Computed values

According to r2SCAN+D3(BJ)-ATM, Sn2OFBr(110) surface (Cmme) (film thickness 5.1 Å) has a valence band maximum below the vacuum level of 5.42 eV.
At the HSE06+D3(BJ) level, Bi2Sb4Se4Te5 (Cm) shows a calculated bandgap energy of 0.35 eV.
At the SevenNet-l3i5+D3(BJ) (machine-learned potential) level, the (100) surface of KLiZnTe2 (C2/m) (18.0 Å film) shows a specific surface energy of 0.43 J/m2.
At the r2SCAN+rVV10 level, Ru substituting for Al in wurtzite AlN (P63mc) (1 in 36) shows a total spin magnetic moment of the cell of 1 μB and a largest atomic spin magnetic moment of 0.556 μB.
According to PET-OMAD-S (machine-learned potential), Si3Ge2Sn (I-4m2) has a polycrystalline shear modulus in the Voigt-Reuss-Hill approximation of 33.37 GPa, a Young's modulus E in the Hill approximation of 86.21 GPa, a stiffness matrix element C11 of 122.4 GPa, a stiffness matrix element C12 of 34.19 GPa, a stiffness matrix element C13 of 51.54 GPa and a stiffness matrix element C33 of 101.5 GPa.
At the DFT-PBEsol level, Re substituting for Y in 2H-YCuO2 (P63/mmc) (1 in 8) shows a ΔE_sub of 8.59 eV.
At the HISS level, a V_{Co}^{0} center (next to 11 Co and 1 Rh) in Co8Rh (I4/mmm) (27-atom supercell) (remark: doubtful: the cells may be in different spin or electronic states, so their differences needn't come from the stated change) shows a density of electronic states g(E) within roughly 0.4 eV on either side of the Fermi level of 0.184 states/eV per atom, a spin polarization near EF of 11.42 %, a total spin magnetic moment of the cell of 48.41 μB and a largest atomic spin magnetic moment of 2.244 μB.
At the PET-OMat-S+D3(BJ) (machine-learned potential) level, a neutral Ga vacancy (site 3 of 7) in InGa7TeSe7 (P1) (32-atom cell, from the pure elements) shows a formation enthalpy of 2.21 eV.
According to DFT-PBEsol, Zn4CuHf5(101) surface (P4/mmm) (film thickness 9.5 Å) has a workfunction of 4.09 eV.
At the PBEsol0 level, a Fe_{In} center in In2BP3 (I-4m2) (1/10 substitution) shows a largest atomic spin magnetic moment of 1.794 μB.
According to rev-vdW-DF2, a Ge_{i}^{0} center in Ni6CoGe4 (P3m1) (pure-element reservoirs, 33-atom supercell) (remark: doubtful: it includes the strain energy of another functional's geometry) has a formation enthalpy of 1.24 eV.
At the DFT-r2SCAN level, Al3Cu2Ni2(11-20) surface (R3m) (film thickness 4.0 Å) shows a ⟨dNN⟩ of 2.416 Å, a vertical distance between the film's topmost and bottommost nuclei of 2.969 Å and a closest atom–atom distance of 2.337 Å.
At the PET-OMat-S (machine-learned potential) level, Cr3Ca2O8(110) surface (C2/m) (film thickness 5.1 Å) shows a specific surface energy of 0.59 J/m2.
According to rVV10, a sheet of NpSeO5 (P21/m) (2 layers) (remark: doubtful: the cells may be in different spin or electronic states, so their differences needn't come from the stated change) has a ⟨dNN⟩ of 1.760 Å and a vertical height h between the lowest and highest atoms of 8.717 Å.
According to DFT-HSE06, a neutral Mg vacancy in MgPb2S2Se (I4/mmm) (30-atom cell) has a calculated largest eigenvalue gap in the neighborhood of the Fermi level of 1.201 eV and a calculated gap between the highest occupied and lowest unoccupied levels of 0.000 eV.
At the DFT-r2SCAN level, Ba5Ag2Sn (Fmmm) shows a length of lattice vector a of 12.81 Å, a unit-cell parameter b of 12.81 Å and a c-axis lattice parameter of 16.05 Å.
At the vdW-DF3-opt1 level, a film with its surfaces parallel to the (100) planes of SnPb2S3 (film thickness ~8 Å, {110}-oriented with respect to the parent cubic axes, Zn in place of the outermost Pb) shows a calculated Eg (direct) of 0.645 eV.
According to BLYP, TaRhCoZn (F-43m) (remark: doubtful: it includes the strain energy of another functional's geometry) has a formation energy from the elements of -0.27 eV per atom.
According to rVV10, BiSbSeTe2 (R-3m) has a formation energy from the elements of -0.24 eV per atom.
At the DFT-PBEsol level, Ga2IrSc (P2_1/m) shows a lowest optical phonon frequency at Γ (imaginary shown as negative) of 65.17 1/cm.
According to AM05, the (001) surface of Au6Ag5In (Immm) (12.2 Å film) (remark: doubtful: it includes the strain energy of another functional's geometry) has a specific surface energy of 1.32 J/m2.
At the r2SCAN+D3(BJ) level, 2H-WS2 shows a volume of 18.0 A^3/atom. When it is measured, the volume is 17.68 Å³/atom (diffraction).
At the r2SCAN+D3(BJ) level, Mo2BaF8 (Immm) (remark: not the ground state) shows an average electron effective mass of 0.82 m_e.
According to GFN1-xTB (tight binding), Sn substituting for Si (site 2 of 2) in alpha-Si3N4 (P31c) (1 in 12) has a calculated largest eigenvalue gap in the neighborhood of the Fermi level of 2.462 eV and a calculated gap between the highest occupied and lowest unoccupied levels of 2.462 eV. In the lab, undoped Si3N4 (P31c) shows an optical gap of 5.6 eV (powder, diffuse reflectance edge).